First-principles data

vdW-DF-cx gives trigonal Hf$_2$LiN$_3$ (#164) an enthalpy of formation of -1.7 eV per atom.

PBEsol gives CaGa2Se2Te2 (Cccm) an enthalpy of formation of -0.8 eV per atom.

PBEsol gives triclinic O$_5$TaV (#2) an enthalpy of formation of -2.6 eV per atom.

PBEsol predicts that Ir3WO8 (Immm) has an enthalpy of formation of -1.2 eV per atom.

HSE06+D3(BJ) predicts that monoclinic ordered InSe$_{0.25}$S$_{0.75}$ (#6) has an enthalpy of formation of -0.7 eV per atom.

PBEsol predicts that tetragonal Ag$_5$GaZr (#123) has an enthalpy of formation of 0.1 eV per atom.

SOGGA predicts that tetragonal BiLiSr (#129) has an enthalpy of formation of -0.8 eV per atom.

rSCAN gives cubic Hg$_3$I$_2$Te$_2$ (#199) an enthalpy of formation of -0.4 eV per atom.

HSE06 predicts that orthorhombic GeTa$_5$ (#65) has an enthalpy of formation of -0.2 eV per atom.

PBEsol gives orthorhombic Co$_6$TaV (#65) an enthalpy of formation of -0.2 eV per atom.

PBEsol predicts that monoclinic Cu$_2$HgSSe$_3$Si (#8) has an enthalpy of formation of -0.3 eV per atom.

r2SCAN+D3(BJ)-ATM predicts that orthorhombic Se$_5$Zr (#63) has an enthalpy of formation of -0.8 eV per atom.

rVV10 predicts that trigonal AsClSe (#156) has an enthalpy of formation of -0.5 eV per atom.

r2SCAN+rVV10 gives half-Heusler NiSbZn an enthalpy of formation of -0.2 eV per atom.

r2SCAN predicts that orthorhombic AgAl$_2$Cu$_3$ (#65) has an enthalpy of formation of -0.1 eV per atom.

BLYP gives tetragonal ClCs$_2$I$_5$Pb (#107) (remark: doubtful: it includes the strain energy of another functional's geometry) an enthalpy of formation of -1.0 eV per atom.

SevenNet-0 (machine-learned potential) predicts that RhNi2AgAl4 (P4/mmm) has an enthalpy of formation of -0.6 eV per atom.

r2SCAN+D3(BJ)-ATM gives tetragonal CuLa$_2$LiO$_2$Se$_2$ (#115) an enthalpy of formation of -2.5 eV per atom.

LDA predicts that Ni3Sn (P63/mmc) has an enthalpy of formation of -0.1 eV per atom. Experimentally, it has a formation enthalpy of -93.8 kJ/mol, or -0.243 eV per atom.

LDA gives tetragonal Cr$_3$V$_2$ (#139) an enthalpy of formation of -0.1 eV per atom.

PET-OMAD-S (machine-learned potential) gives orthorhombic AlN$_7$Sc$_6$ (#71) an enthalpy of formation of -2.0 eV per atom.

PET-OMat-S (machine-learned potential) predicts that orthorhombic La$_2$MgSc (#25) has an enthalpy of formation of 0.1 eV per atom.

LDA gives In4N3P (I-42m) (remark: doubtful: it includes the strain energy of another functional's geometry) an enthalpy of formation of -0.2 eV per atom.

r2SCAN predicts that tetragonal FH$_2$MgRb (#123) has an enthalpy of formation of -1.4 eV per atom.